{"formula": "Au", "xc": "DFT-PBEsol", "C33 [GPa]": 194, "C44 [GPa]": 35.4, "C66 [GPa]": 35.4, "measured": "C44 = 45.4 GPa (single crystal, 0 K)"}
{"formula": "monoclinic MnB4", "sg": "P2_1/c", "xc": "vdW-DF2", "C33 [GPa]": 474, "C44 [GPa]": 210, "C66 [GPa]": 199}